Computed values

Q: What does PBE give for Pd₃Zn₃Al₂ [Pmm2, No. 25]?
A: The longest Pd–neighbour distance in the first coordination sphere is 2.873 Å.

Task: estimate the PBEsol result for GeSnS4 [I-4].
Answer: density ρ 3.475 g cm⁻³, average nearest-neighbor distance 2.256 Å, unit cell dimension a 5.700 Å, cell length c 9.403 Å and average of the 4 shortest interatomic distances from the Sn site 2.419 Å

Q: What does rev-vdW-DF2 give for ordered Ge₀.₂₅Si₀.₇₅O₂ [P2/m, No. 10]?
A: The calculated band-gap energy is 3.90 eV.

Task: estimate the PBEsol result for NaAgO2 [C2/m].
Answer: wavenumber of the lowest-lying optical phonon at the Brillouin zone centre (negative if imaginary) 134.4 cm⁻¹

Task: estimate the PBEsol result for TiWNi₂Si₄ [P2/m, No. 10] (remark: doubtful: it includes the strain energy of another functional's geometry).
Answer: E_f -0.41 eV/atom

Task: estimate the WC result for beta-silicon nitride (+2.25% [0001] uniaxial strain).
Answer: mean atomic volume 10.7 Å³ per atom
Measurements on unstrained Si3N4 (P63/m) find a volume of 10.40 Å³/atom (295 K, diffraction).

Q: What does PBEsol give for Ba₃SnTi₂O₉ [P4/mmm, No. 123]?
A: The E_f is -2.86 eV/atom.

Q: What does LAK give for a nanosheet of BiSb₃S₆ (remark: doubtful)?
A: The ionization potential is 6.26 eV.

Q: What does PBE give for Ti₂NbGe₆ [C222, No. 21] (-3% biaxial strain in (010), no Poisson relaxation)?
A: The DOS within ~0.2 eV of E_F is 0.333 states/eV per atom, the elastic strain energy is 33.34 meV per atom and the average in-plane stress (tensile positive) is -11.95 GPa.

Task: estimate the PET-OMat-S (machine-learned potential) result for CdZn₃SO₃ [Pm, No. 6] (+1.5% biaxial strain in (001), no Poisson relaxation) (remark: without LO-TO splitting).
Answer: highest Γ-point phonon frequency 491 cm⁻¹

Task: estimate the r2SCAN result for Co₄NiSi₁₀ [Immm, No. 71].
Answer: E_f -0.43 eV/atom

Q: What does PBE give for NiNbPAs [Pnma]?
A: The mean atomic volume is 14.8 Å³ per atom.

Task: estimate the PBEsol result for tetragonal SrTiO3 [I4/mcm].
Answer: calculated band-gap energy 1.92 eV
In the lab, it shows a band gap of 3.22 eV (perovskite, single crystal, 8 K, photoluminescence).

Q: What does HSE06@PBE give for a nanosheet of NbWReS₆ (biaxial strain ε_∥ = +2.4%)?
A: The calculated band-gap energy is 1.36 eV.

Task: estimate the PET-OMAD-S (machine-learned potential) result for rock-salt lanthanum phosphide (+3% biaxial strain in (001), no Poisson relaxation).
Answer: elastic strain energy 23.91 meV per atom and average in-plane stress (tensile positive) 4.570 GPa

Task: estimate the vdW-DF2 result for anatase TiO2 [I41/amd].
Answer: m_h* (harmonic average over directions) 1.521 m_0
Measurements on TiO2 (I41/amd) find a hole mass of 0.8 m_e (anatase, 298 K).

Q: What does PBEsol give for La₄YLuO₉ [Cm, No. 8]?
A: The shortest bond length from Y to its first coordination sphere is 2.208 Å and the longest Y–neighbour distance in the first coordination sphere is 2.243 Å.

Task: estimate the PBE+U result for ScInCrO5 [Cmc21].
Answer: magnetic moment per atom 0.25 μB/atom

Q: What does PBE give for MnGa₄ [Im3̄m, No. 229] (-3% [110] uniaxial strain)?
A: The DOS within ~0.4 eV of E_F is 0.357 states/eV per atom, the highest spin magnetic moment among all atomic sites is 1.152 μB, the elastic strain energy is 7.668 meV per atom and the uniaxial normal stress (compression negative) is -4.712 GPa.
As measured, MnGa4 (Im-3m) has an ordered moment of 0.8 μB (for Mn, at 1.5 K, by neutron powder diffraction, on a polycrystal).

Task: estimate the PBEsol result for MoRhCo₂ [P3m1, No. 156].
Answer: unit cell dimension a 2.652 Å, cell length c 8.227 Å, density ρ 10.49 g cm⁻³ and average nearest-neighbor distance 2.501 Å

Q: What does r2SCAN give for InSbNi₂O₆ [R3, No. 146] (under biaxial strain of +1% in the (0001) plane)?
A: The magnetic moment per atom is 0.00 μB/atom.

Task: estimate the SCAN result for TaWB₄ [P6̄m2, No. 187] (remark: doubtful: it includes the strain energy of another functional's geometry).
Answer: E_f -0.44 eV/atom

Q: What does PBE give for ordered Hf₀.₂₅Ti₀.₇₅Si [Pmm2, No. 25]?
A: The mean atomic volume is 15.6 Å³ per atom.

Q: What does r2SCAN give for Ag₂Mn₃VO₈ [R3̄m, No. 166]?
A: The DOS within ~0.4 eV of E_F is 0.307 states/eV per atom, the spin polarization around the Fermi energy is 90.54 % and the highest spin magnetic moment among all atomic sites is 3.383 μB.

Q: What does HSE06@PBE give for Ba₃P₆N₈O₆ [P3̄, No. 147]?
A: The calculated band-gap energy is 6.01 eV.

Q: What does PW91 give for θ-CuGa₂?
A: The DOS within ~0.2 eV of E_F is 0.262 states/eV per atom and the average band velocity magnitude at E_F is 10.65 10⁵ m/s.

Q: What does PBE give for Pb₂ZrTiO₆ (PZT 50/50) [Pmm2, No. 25] (shear strain of +2.25% between the [100] and [001] directions)?
A: The average nearest-neighbor distance is 2.029 Å, the shortest bond length from O to its first coordination sphere is 1.760 Å and the longest O–neighbour distance in the first coordination sphere is 2.161 Å.

Task: estimate the PET-MAD-S 1.6 (machine-learned potential) result for MgBi₂O₅ [Cmcm, No. 63] (at 3 GPa).
Answer: mean atomic volume 15.1 Å³ per atom

Task: estimate the PBE0@PBE result for AlGe₂TaO₆ [Fm3̄m, No. 225] (at 8 GPa).
Answer: calculated lowest direct bandgap 3.766 eV

Task: estimate the PET-OMat-S (machine-learned potential) result for Cu₂Ru₂AsSb [P4mm, No. 99].
Answer: polycrystalline shear modulus in the Voigt-Reuss-Hill approximation 32.30 GPa, Hill-averaged Young's modulus 89.54 GPa, elastic constant C11 191.7 GPa, elastic constant C12 76.28 GPa, elastic constant C13 108.2 GPa and elastic constant C33 223.0 GPa

Task: estimate the PBEsol result for LiAu2H6 [P321].
Answer: mean atomic volume 9.1 Å³ per atom

Q: What does PBEsol give for Mg₂SnSiN₄ [I4̄2m, No. 121]?
A: The density ρ is 4.316 g cm⁻³ and the average nearest-neighbor distance is 1.884 Å.